DFT results

NiFe (C2/m), -1.5% biaxial strain in the (100) plane by DFT (PBEsol) -> magnetic moment 1.63 μB/atom [lab value: unstrained NiFe (alloy, Fm-3m): saturation moment per atom = 1.64 μB (magnetic induction)]
orthorhombic MnNiP (Pnma) by DFT-LDA -> magnetic moment 0.62 μB/atom